hexagonal diamond silicon by DFT (LDA) -> wavenumber of the lowest-lying optical phonon at the Brillouin zone centre (negative if imaginary) 95.08 1/cm
CaZr2Ru2 in I4/mmm by DFT-r2SCAN -> average volume per atom 22.0 Å³/atom
tetragonal TiNbPt6 in P4/mmm, at the lattice parameters of TiNbRu6 by DFT-HSE06 -> DOS within ~0.2 eV of EF 0.588 states/eV per atom
tetragonal platinum silicide (PtSi) in P4/nmm by AM05 -> calculated bandgap energy 0.00 eV; vs measured: PtSi (B31, Pnma): band gap = 0 eV (a metal, no gap)
BiSbO4 in P1 by DFT-PBEsol -> average volume per atom 13.4 Å³/atom; vs measured: BiSbO4 (C2/c): volume = 12.86 Å³/atom (293 K, diffraction)
tetragonal Sc4RuCo in I422 by r2SCAN+rVV10 -> average volume per atom 19.0 Å³/atom
tetragonal TaRu3Ge2 in P4/mmm, uniaxially strained by -1.6% along [001] by DFT-PBEsol -> unit cell dimension a 3.011 Å, c 9.302 Å, mass density 12.39 g/cm^3, mean distance to the closest neighbouring atom 2.601 Å, distance from germanium to the closest atom in its first coordination shell 2.566 Å, maximum first-shell bond length around germanium 2.608 Å
orthorhombic La2NiSi3 in Pmm2 by DFT-r2SCAN -> bulk resistivity at room temperature 68.8 μΩ·cm